Calculated properties

[GFN1-xTB (tight binding)] indium(III) nitride (InN) (space group F-43m, cubic), +2% axial strain in the [111] direction (remark: without LO-TO splitting): highest zone-center phonon = 422 cm⁻¹; vs experimental value: InN (F-43m): highest zone-centre phonon 457 cm⁻¹ (film, Raman scattering)
[GFN1-xTB (tight binding)] RePt3SSe7 (space group P3m1) (remark: without LO-TO splitting): highest zone-center phonon = 208 cm⁻¹
[HSEsol] ordered VS₁.₅Se₀.₅, two-dimensional structure: magnetic moment = 0.33 μB per atom
[RPBE] TiNbAlC (space group P-3m1, trigonal): density of states within about 0.2 eV of the Fermi level = 0.305 states/eV per atom
[DFT-LDA] MoSSe (space group P3m1, trigonal), -1.5% equibiaxial strain in (0001): computed band gap = 0.52 eV; vs experimental value: MoSSe (P3m1): optical gap 1.78 eV (film, 1 layer, 0 K, photoluminescence of the neutral exciton)
[PET-MAD-S 1.6 (machine-learned potential)] CsCdI₂Br (space group Pmmm, orthorhombic), +1.2% axial strain in the [010] direction: volume = 39.1 Å³ per atom
[DFT (r2SCAN)] CdZn₂Te₃ (space group P3m1, trigonal): shear modulus (Hill average) = 20.60 GPa, Young's modulus (Hill average) = 53.78 GPa, elastic constant C11 = 76.46 GPa, elastic constant C12 = 30.98 GPa, elastic constant C13 = 27.87 GPa
[PW91] hafnium monosilicide (HfSi) (space group Cmmm, orthorhombic): volume = 17.8 Å³ per atom; vs experimental value: HfSi (Pnma): volume 16.97 Å³/atom (diffraction)
[hybrid DFT (HSE06)] ScNbO4 (space group Cmmm), +6.75% shear strain between [001] and [100]: computed band gap = 3.43 eV; vs experimental value: unstrained ScNbO4 (monoclinic wolframite-type, P2/c): band gap 4.8 eV (powder, UV-vis diffuse reflectance)
[PET-OMat-S (machine-learned potential)] SrIn2S4 (space group Cccm), +1.5% shear strain between [010] and [100]: energy relative to the unstrained cell = 0.301 meV/atom, shear stress = 0.238 GPa
[DFT-LDA] HfSSe, two-dimensional structure: ionization energy = 5.89 eV
[LAK] Li₂HfVO₄ (space group P4/mmm, tetragonal): density of states within about 0.2 eV of the Fermi level = 0.203 states/eV per atom, spin polarisation near the Fermi level = 68.28 %, largest spin moment on one atom = 2.218 μB